{"formula": "In2Se4Y", "sg": "#166", "xc": "r2SCAN+rVV10", "cell volume per atom [Å^3/atom]": 29.2}
{"formula": "Lu4N5Ti", "sg": "#71", "xc": "r2SCAN meta-GGA", "cell volume per atom [Å^3/atom]": 12.4}
{"formula": "Cu7Zn4Sn", "sg": "P-1", "xc": "r2SCAN meta-GGA", "cell volume per atom [Å^3/atom]": 13.0}
{"formula": "baddeleyite-type NNbO", "xc": "HSE06 hybrid DFT", "cell volume per atom [Å^3/atom]": 10.6, "experimental value": "volume 10.65 Å³/atom (diffraction)"}
{"formula": "GeTe3Zr", "sg": "#62", "xc": "r2SCAN meta-GGA", "cell volume per atom [Å^3/atom]": 33.6}
{"formula": "V2O3(SeO4)2", "sg": "C2/c", "xc": "r2SCAN meta-GGA", "cell volume per atom [Å^3/atom]": 13.0}
{"formula": "Li2Mn5O16Si5", "sg": "#1", "xc": "r2SCAN+U", "cell volume per atom [Å^3/atom]": 13.1}
{"formula": "HfGeTe", "sg": "P4/nmm", "xc": "r2SCAN meta-GGA", "cell volume per atom [Å^3/atom]": 23.8, "experimental value": "volume 21.22 Å³/atom (diffraction)"}
{"formula": "Ti4Al2CN", "sg": "P-3m1", "xc": "r2SCAN meta-GGA", "cell volume per atom [Å^3/atom]": 13.4}
{"formula": "Dion–Jacobson layered perovskite Ca2O10RbTa3", "xc": "HSE06 hybrid DFT", "cell volume per atom [Å^3/atom]": 14.4, "experimental value": "volume 13.99 Å³/atom (diffraction)"}
{"formula": "Cl8Tl2Zn", "sg": "#12", "xc": "r2SCAN+rVV10", "cell volume per atom [Å^3/atom]": 25.9}
{"formula": "NbO56V15Zr8", "sg": "#146", "xc": "r2SCAN meta-GGA", "cell volume per atom [Å^3/atom]": 17.8}
{"formula": "Ni9ScU2", "sg": "#160", "case": "nonmagnetic calculation", "xc": "r2SCAN meta-GGA", "cell volume per atom [Å^3/atom]": 13.2}
{"formula": "Au2KSn", "sg": "#62", "xc": "r2SCAN meta-GGA", "cell volume per atom [Å^3/atom]": 25.8}
{"formula": "NaHgGe", "sg": "P21/c", "xc": "DFT-LDA", "cell volume per atom [Å^3/atom]": 21.9}
{"formula": "Cu6O8Ta", "sg": "#97", "xc": "r2SCAN meta-GGA", "cell volume per atom [Å^3/atom]": 12.7}
{"formula": "Ba7Cu24O32Sc", "sg": "#8", "xc": "r2SCAN+U", "cell volume per atom [Å^3/atom]": 14.5}
{"formula": "GeSi7", "sg": "#215", "xc": "optB86b-vdW", "cell volume per atom [Å^3/atom]": 20.6}
{"formula": "Ca3F40NiTi8", "sg": "#8", "xc": "PBE0", "cell volume per atom [Å^3/atom]": 15.8}
{"formula": "AgAs2Ce", "sg": "#129", "xc": "r2SCAN+rVV10", "cell volume per atom [Å^3/atom]": 21.3, "experimental value": "volume 21.88 Å³/atom (diffraction)"}
{"formula": "erniggliite (As2S6SnTl2)", "xc": "r2SCAN+rVV10", "cell volume per atom [Å^3/atom]": 25.2, "experimental value": "volume 25.17 Å³/atom (diffraction)"}
{"formula": "Al3Co6Fe", "sg": "#11", "xc": "r2SCAN meta-GGA", "cell volume per atom [Å^3/atom]": 11.5}
{"formula": "F8Mn3Tl2", "sg": "#12", "xc": "r2SCAN+U", "cell volume per atom [Å^3/atom]": 17.7}
{"formula": "Li2CuGa3", "sg": "C2/c", "xc": "r2SCAN meta-GGA", "cell volume per atom [Å^3/atom]": 15.0}